DFT results

## InI (Pm-3m)
r²SCAN+rVV10 results
calculated minimum direct band gap: 1.37 eV

## HgIBr (Cmc2$_{1}$), scheme: TS, parts: molecules
PBE+TS results
volume in PBE+TS: 38.82 Å³ per atom
lattice energy in PBE+TS: 69.5 kJ/mol

## Nb$_{4}$O$_{5}$I$_{8}$ (C2)
HSE06+D3 results
atomic volume: 25.9 A^3/atom

## TcTa$_{2}$Ti (F-43m)
r²SCAN+rVV10 results
net spin moment: 0.00 μ_B/atom

## RuPSe (P21/c)
r²SCAN+rVV10 results
compression modulus: 169 GPa

## Hg$_{3}$TeI$_{4}$ (P1)
DFT-HSE06 results
calculated minimum direct band gap: 2.10 eV

## AlScF$_{6}$ (Fm-3m)
PBE0 results
calculated band-gap energy: 10.00 eV

## Tl3BiTe3 (R3m)
r²SCAN+rVV10 results
atomic volume: 35.5 A^3/atom

## SnAuMn (F-43m)
DFT-r2SCAN results
formation energy from the elements: -0.26 eV per atom

## Ni$_{2}$NaS$_{2}$ (I4/mmm)
r²SCAN+rVV10 results
largest site-resolved magnetic moment: 1.01 μB
magnetisation μ$_{0M}$: 0.00 T
abs(P(E$_{F}$)): 0.0 %
lowest energy among non-FM spin configurations, referenced to FM: -6 meV per magnetic atom

## MnTl$_{2}$I$_{4}$ (Cmmm)
PBEsol+DMFT at 600 K, paramagnetic results
largest DMFT instantaneous local moment m$_{inst}$ along the spin quantisation axis: 4.88 μB
largest long-time local moment (z component, paramagnetic DMFT): 4.9 μB
E$_{g}$ (DMFT, paramagnetic): 2.2 eV

## Li$_{4}$H$_{7}$N$_{3}$ (P1)
DFT-HSE06 results
formation energy from the elements: -0.51 eV per atom

## LiMgP (P63mc)
r²SCANh results
calculated minimum direct band gap: 3.17 eV
density: 1.91 g/cm³
energy above the convex hull of competing phases: 103 meV per atom

## K$_{3}$N (P4/mmm)
DFT-r2SCAN results
density: 1.23 g/cm³
energy above the convex hull of competing phases: 485 meV per atom
cohesive energy (E$_{coh}$): 1.43 eV per atom
total DOS at the Fermi energy: 0.09 per eV per atom

## CrBaPF (P4/nmm)
DFT-r2SCAN results
formation energy from the elements: -2.09 eV per atom

## Cs2LaReO6 (Fm-3m)
r²SCAN+rVV10 results
atomic volume: 16.3 A^3/atom

## CdCu$_{2}$I$_{4}$ (I-42m)
DFT-r2SCAN results
ion-clamped dielectric constant (r²SCAN): 5.15

## CuSe$_{2}$Br (P2$_{1}$/c)
HSE06+D3 results
calculated minimum direct band gap: 2.00 eV
density: 5.37 g/cm³
energy above the convex hull of competing phases: -5 meV per atom

## CmHfTa3C5 (R3m)
DFT-HSE06 results
atomic volume: 12.2 A^3/atom

## Zintl phase TlNa
DFT-PBE results
net spin moment: 0.00 μ_B/atom

## LuOBr (R-3m)
DFT-HSE06 results
calculated band-gap energy: 5.07 eV

## Fe$_{5}$O$_{4}$H$_{3}$F$_{6}$ (P1)
r²SCAN+U results
remark: the magnetic order is undecided
net spin moment: 0.00 μ_B/atom

## P$_{4}$O$_{6}$F$_{6}$ (R3)
r²SCAN+D4 results
atomic volume: 20.4 A^3/atom

## InOF (Pbcm)
DFT-r2SCAN results
net spin moment: 0.00 μ_B/atom

## RbO$_{3}$ (P2$_{1}$/c)
DFT-r2SCAN results
density: 3.13 g/cm³
energy above the convex hull of competing phases: 42 meV per atom
cohesive energy (E$_{coh}$): 2.98 eV per atom

## GaAuTe$_{2}$ (I-42d)
r²SCAN+rVV10 results
density: 7.32 g/cm³
energy above the convex hull of competing phases: 34 meV per atom
cohesive energy (E$_{coh}$): 3.19 eV per atom

## InS (Pnnm)
DFT-PBE results
calculated band-gap energy: 1.50 eV
experiment: band gap 2.11 eV (orthorhombic, single crystal, 10 K, optical absorption)

## Be$_{2}$CuFe$_{3}$Si$_{2}$ (P-4m2), NM calculation
DFT-r2SCAN results
calculated band-gap energy: 0.00 eV

## Cu$_{2}$SiO$_{4}$ (I4$_{1}$/amd)
DFT-r2SCAN results
density: 4.94 g/cm³
energy above the convex hull of competing phases: 76 meV per atom
cohesive energy (E$_{coh}$): 5.06 eV per atom

## RuHfGe (P-62m)
DFT-PBE results
calculated band-gap energy: 0.00 eV

## Nb$_{2}$Ca$_{2}$O$_{7}$ (Cmc2$_{1}$)
DFT-r2SCAN results
formation energy from the elements: -3.18 eV per atom
experiment: Nb2Ca2O7 (P21): formation enthalpy -3346 kJ/mol (298.15 K)

## chalcopyrite-type CuPN$_{2}$
DFT-PBE results
density: 5.20 g/cm³
energy above the convex hull of competing phases: 70 meV per atom
cohesive energy (E$_{coh}$): 4.49 eV per atom